Q: What does DFT-r2SCAN give for RhTe (space group F-43m, #216)?
A: The V/N is 25 Å³/atom.
When RhTe (P63/mmc) is measured, the volume is 19.51 Å³/atom (diffraction).

Q: What does DFT-PBE give for B2 ScRu (space group Pm-3m, #221) (-2.4% [001] uniaxial strain)?
A: The V/N is 16 Å³/atom.
In experiments on unstrained ScRu (Pm-3m), the volume is 16.43 Å³/atom (diffraction).